Simulation summary

## MoCr₅AlGa [Pmm2]
rSCAN results
computed energy gap: 0.00 eV

## IrIn₂ [Fddd], +1.5% (001) biaxial strain
HSE results
computed energy gap: 0.00 eV

## Co₃IrGe₄ [C2/m]
HSE12s results
computed energy gap: 0.00 eV

## TaPt₄S₆Se₄ [P3m1]
HSE results
computed energy gap: 0.00 eV

## Nb6FePd [Pm-3]
r²SCAN+rVV10 results
computed energy gap: 0.00 eV

## Ni₂Se₃ [P2₁/m]
r²SCAN results
computed energy gap: 0.00 eV

## Cr₅Al₂CN₂ [R3̄m], NSP calculation
HSE results
computed energy gap: 0.00 eV

## Hf₃Zr₂TaN₆ [P3m1]
HSE results
computed energy gap: 0.00 eV

## Y₅Nb₂O₁₂ [C2/m], +2% (001) biaxial strain
r²SCAN results
computed energy gap: 0.00 eV

## CdAsP [C2], under an applied pressure of 0.5 GPa
HSE results
computed energy gap: 0.00 eV

## rock-salt PbTe [Fm-3m]
HSE results
computed energy gap: 1.18 eV
measured: band gap 0.32 eV (direct)

## rock-salt CdTe
WC results
computed energy gap: 0.00 eV
measured: CdTe (F-43m): band gap 1.45 eV (298 K)

## Cd2Zn4S2TeSe3 [Cm], +2% uniaxial strain along [001], other dimensions held
HSE results
computed energy gap: 1.65 eV

## PtV₂S₆ [C2/m], under uniaxial strain of +1% in the [010] direction
HSE06+D3(BJ) results
computed energy gap: 0.00 eV

## MgPb₄S₅ [R3̄m], under uniaxial strain of -1% in the [112̄0] direction
r²SCAN results
computed energy gap: 0.50 eV

## ZrTi₅AlAs₂ [Amm2], with the lattice vectors of Hf₅ZrAlAs₂
HSE results
computed energy gap: 0.00 eV

## Ba₃GeO [Pnma], shear strain of +3.6% between the [001] and [100] directions
GW (G0W0 from r²SCAN) results
computed energy gap: 0.61 eV
measured: unstrained Ba3GeO (orthorhombic inverse perovskite, Pnma): band gap 0.58 eV (ceramic, 300 K, diffuse reflectance)

## Nb2VN3 [R32], +2.4% uniaxial strain along [1-100]
WC results
computed energy gap: 0.00 eV

## Mg₂Zn₃S₂Te₃ [R3m], under uniaxial strain of -2% in the [11̄00] direction
HSE results
computed energy gap: 1.53 eV

## N2O [Pnma], at 6 GPa
HSE06+D3 results
computed energy gap: 7.25 eV

## InGaS3 [P61], -1.5% uniaxial strain along [0001]
HSE results
computed energy gap: 3.26 eV
measured: unstrained InGaS3 (P61): band gap 2.73 eV (imaging spectroscopic ellipsometry)

## C₁₆H₄Cl₄N₄ [P1̄], +1% (010) biaxial strain, out-of-plane dimension fixed
GW (G0W0 from HSE06) results
computed energy gap: 3.40 eV

## monoclinic Y2O3 [C2/m], at 20 GPa
HSE results
computed energy gap: 5.91 eV
measured: Y2O3 (Ia-3) at ambient pressure: band gap 5.6 eV (approximate)

## Cr2Te2BrI [Pmm2], spins alternating (110) planes
HSE03 results
computed energy gap: 0.56 eV

## Fe4PtNi3 [C2/m]
GGA-PBEsol results
computed energy gap: 0.00 eV

## MgScZr [I4mm]
r²SCAN results
computed energy gap: 0.00 eV

## ZrCr₂MnO₈ [Cm]
HSE03 results
computed energy gap: 1.06 eV

## Mn₂Ge [P6₃/mmc], FM ordering
HSE results
computed energy gap: 0.00 eV

## Al₂PSb [I4̄2d], under uniaxial strain of -2.4% in the [100] direction, other dimensions fixed
r²SCAN results
computed energy gap: 1.44 eV

## In₇PBi₄Sb₂ [R3m]
HSE12s results
computed energy gap: 0.00 eV

## Ge₅Te₆ [R3̄m], +2% (0001) biaxial strain, out-of-plane dimension fixed
optB88-vdW results
computed energy gap: 0.00 eV

## VW₂Se₆ [P3̄1m]
BEEF-vdW results
computed energy gap: 0.00 eV